First-principles data

| Compound | Symmetry | Case | measured | Theory | Remark | Result |
|---|---|---|---|---|---|---|
| ordered GeS0.5Te0.5 | No. 8 | external pressure of 6 GPa | - | PET-MAD-S 1.6 (machine-learned potential) | - | cell volume per atom 21.6 Å3/atom |
| hexagonal zinc telluride | No. 186 | +1.6% equibiaxial strain in (0001) | unstrained ZnTe (sphalerite, F-43m): electronic permittivity 7.28 | DFT-PBE | doubtful | average high-frequency dielectric constant 8.914 |
| tetragonal plumbous oxide | - | - | - | PBE+D3(BJ) | without LO-TO splitting | highest-frequency Γ mode without LO–TO splitting 395 1/cm |
| ordered Sn0.25Si0.75 | No. 156 | - | - | rSCAN | - | cell volume per atom 23.5 Å3/atom |
| Pb2SiC | No. 8 | - | - | DFT (r2SCAN) | - | E_f 0.64 eV atom⁻¹ |
| TaWCo6 | No. 123 | at the lattice parameters of TaWRu6 | - | DFT (LDA) | - | DOS within ~0.2 eV of EF 1.072 states/eV per atom; degree of spin polarisation around EF -48.89 %; maximum site-projected spin moment 0.609 Bohr magnetons |
| SbVAs2Cl2 | No. 187 | at the lattice parameters of SbVAs2Br2 | - | LAK | - | DOS within ~0.2 eV of EF 0.298 states/eV per atom; degree of spin polarisation around EF 49.21 %; maximum site-projected spin moment 0.877 Bohr magnetons |
| ordered ZrS0.5Se1.5 | - | two-dimensional structure | - | DFT-PBEsol | - | ionization energy 6.42 eV |
| Cd2HgS3 | No. 156 | +2% equibiaxial strain in (0001) | - | DFT-PBEsol | - | cell volume per atom 25.5 Å3/atom |
| L10 FeNi | - | - | volume 11.49 Å³/atom (diffraction) | DFT (LDA) | - | cell volume per atom 10.4 Å3/atom |
| LaOF | F-43m | - | LaOF (R-3m): volume 15.96 Å³/atom (diffraction) | DFT-PBE | - | cell volume per atom 16.0 Å3/atom |
| Th2Ag | No. 140 | - | - | DFT-PBEsol | doubtful | DOS within ~0.2 eV of EF 1.239 states/eV per atom |
| PbCdSSe | No. 160 | external pressure of 2 GPa | - | DFT-PBEsol | - | mh* (harmonic average over directions) 0.409 m0 |
| MgZn3O4 | I-42m | -0.75% biaxial strain in the (001) plane | - | DFT-PBE | without LO-TO splitting | highest-frequency Γ mode without LO–TO splitting 525 1/cm |
| In2ScAlO6 | No. 187 | - | - | DFT (LDA) | - | E_f -2.76 eV atom⁻¹ |
| B1 scandium(III) nitride | - | under uniaxial strain of +3% in the [001] direction | unstrained ScN (rock-salt, Fm-3m): smallest direct gap 2.1 eV | hybrid DFT (HSE06) | doubtful: the step to a band edge, which was taken from another method's bands, may not hold here | computed minimum vertical band gap 1.997 eV |
| MgPb | No. 166 | - | - | DFT-PBEsol | - | stiffness matrix element C33 59.82 GPa; stiffness matrix element C44 17.24 GPa; νH 0.336; aggregate compressional wave velocity VP 2.888 km/s; shear sound speed (polycrystalline) 1.435 km/s; θD from the mean sound velocity 161.7 K |
| NaHfAl4 | No. 6 | - | - | PET-MAD-S 1.6 (machine-learned potential) | - | Hill-averaged shear modulus GH 29.99 GPa; E_VRH 79.20 GPa |
| CdZn5S5Se | No. 156 | - | - | DFT-PBE | - | E_f -0.74 eV atom⁻¹ |
| lanthanum lutetium oxide | No. 156 | under biaxial strain of +1.6% in the (0001) plane, other dimensions fixed | - | MACE-MPA-0 (machine-learned potential) | - | ΔE vs. the undeformed cell 7.158 meV atom⁻¹; average of the two in-plane principal stresses (tension taken as positive) 4.703 GPa |
| ordered Cd0.5Hg0.5Te | No. 187 | external pressure of 2 GPa | - | revTPSS | - | cell volume per atom 32.7 Å3/atom |
| Zn2SSe | P-4m2 | - | - | DFT-PBEsol | - | cell volume per atom 20.7 Å3/atom |
| MgHgSeTe | No. 25 | - | - | DFT-PBE | - | computed minimum vertical band gap 0.375 eV |
| GeSiO4 | P21/c | - | - | DFT (r2SCAN) | without LO-TO splitting | highest-frequency Γ mode without LO–TO splitting 800 1/cm |